{"formula": "Hf4Al3", "sg": "P6/mmm", "xc": "DFT (r2SCAN)", "density of states within about 0.2 eV of the Fermi level [states/eV per atom]": 0.363}
{"formula": "NiVAsO6", "sg": "#9", "xc": "DFT (PBEsol)", "remark": "doubtful", "hole mass (harmonic mean over directions) [m_e]": 7.092}
{"formula": "Ge2Al2Te5", "sg": "#164", "xc": "LDA (VWN)", "remark": "doubtful", "density of states within about 0.2 eV of the Fermi level [states/eV per atom]": 0.134}
{"formula": "W3MoS8", "sg": "Imm2", "case": "+1% biaxial strain in the (010) plane", "xc": "GFN1-xTB (tight binding)", "theoretical band gap [eV]": 1.2, "experiment": "Mo0.25W0.75S2 (alloy, P63/mmc): band gap 2.27 eV (1 layer, 300 K, scanning tunnelling spectroscopy)"}
{"formula": "PbSi4C5", "sg": "#160", "case": "-2.4% biaxial strain in the (0001) plane", "xc": "DFT (r2SCAN)", "theoretical band gap [eV]": 0.4}
{"formula": "MnGaS2I", "sg": "P2/m", "case": "on the lattice of MnGaSe2I", "xc": "DFT (r2SCAN)", "theoretical band gap [eV]": 0.7}
{"formula": "BaS", "sg": "#194", "case": "started as NiAs type", "xc": "DFT (r2SCAN)", "volume [Å³ per atom]": 33, "experiment": "BaS (Fm-3m): volume 32.58 Å³/atom (diffraction)"}
{"formula": "SnZr2CGe2", "sg": "#119", "xc": "LAK", "energy of formation [eV per atom]": 0.0}
{"formula": "tetragonal ZrO2", "case": "+1% uniaxial strain along [001], other dimensions held", "xc": "DFT (PBE)", "mean electron mass [electron masses]": 0.82}
{"formula": "Ti3TaAl8", "sg": "Imm2", "case": "-2% biaxial strain in the (010) plane", "xc": "DFT (PBEsol)", "longest distance from Ta to its first shell of neighbours [Å]": 2.938, "strain normal to the (010) plane [%]": 1.423}
{"formula": "GdGaAl2O6", "sg": "#146", "xc": "MACE-MPA-0+D3(BJ) (machine-learned potential)", "elastic constant C44 [GPa]": 76.48, "Poisson's ratio (Hill average)": 0.302, "longitudinal speed of sound in a polycrystal [km/s]": 6.937, "transverse speed of sound in a polycrystal [km/s]": 3.695, "elastic Debye temperature [K]": 567.8}
{"formula": "TiHfNbN3", "sg": "#156", "case": "on the lattice of TiTaNbN3", "xc": "BLYP", "density of states within about 0.2 eV of the Fermi level [states/eV per atom]": 0.385}
{"formula": "GeSi4C5", "sg": "I-4m2", "xc": "DFT (PBE)", "elastic constant C13 [GPa]": 122.4, "elastic constant C33 [GPa]": 364.7, "elastic constant C44 [GPa]": 226.6, "Poisson's ratio (Hill average)": 0.163, "Vickers hardness (empirical estimate) [GPa]": 26.84, "longitudinal speed of sound in a polycrystal [km/s]": 10.84}
{"formula": "6H-SiC", "case": "started as P63mc (form 2)", "xc": "hybrid DFT (HSE06)", "theoretical smallest direct gap [eV]": 4.185, "experiment": "SiC (cubic, F-43m): smallest direct gap 6.0 eV (300 K)"}
{"formula": "ordered In0.75Ga0.25As", "sg": "#215", "xc": "vdW-DF-cx", "theoretical band gap [eV]": 0.0, "experiment": "In0.75Ga0.25As (alloy, F-43m): band gap 0.57 eV (13 K, photoluminescence)"}
{"formula": "CoAgCu", "sg": "P3m1", "case": "-4.5% biaxial strain in the (0001) plane", "xc": "DFT (r2SCAN)", "net moment [μB per atom]": 0.0}
{"formula": "CrTaO4", "sg": "#65", "case": "-1% biaxial strain in the (001) plane", "xc": "hybrid DFT (HSE06)", "remark": "doubtful: the step to a band edge, which was taken from another method's bands, may not hold here", "theoretical band gap [eV]": 2.3, "experiment": "unstrained CrTaO4 (alloy, P42/mnm): band gap 2.82 eV (UV-vis diffuse reflectance)"}
{"formula": "ordered LaAl1.5In0.5", "sg": "#25", "case": "+2% biaxial strain in the (001) plane, other dimensions held", "xc": "DFT (PBEsol)", "density of states within about 0.2 eV of the Fermi level [states/eV per atom]": 0.563, "energy relative to the unstrained cell [meV/atom]": 9.087, "mean in-plane stress, positive in tension [GPa]": 2.858}
{"formula": "Lu4PdCd", "sg": "#216", "case": "on the lattice of Lu4NiCd", "xc": "WC", "density of states within about 0.4 eV of the Fermi level [states/eV per atom]": 0.830}
{"formula": "Zr2GeSiO8", "sg": "#82", "xc": "HSE06@PBE", "theoretical band gap [eV]": 6.0}
{"formula": "CdHgZn2S4", "sg": "#156", "xc": "Stillinger-Weber (force field)", "bulk modulus [GPa]": 83}
{"formula": "Ba3SnTa2O9", "sg": "#164", "xc": "DFT (r2SCAN)", "remark": "doubtful: it includes the strain energy of another functional's geometry", "energy of formation [eV per atom]": -3.0}
{"formula": "CdSn5O6", "case": "nanosheet, on the lattice of MgSn5O6", "xc": "HSE06@PBE", "remark": "doubtful", "ionization potential [eV]": 5.6}
{"formula": "TaNbAsP", "sg": "#8", "xc": "DFT-LDA", "density of states within about 0.2 eV of the Fermi level [states/eV per atom]": 0.162}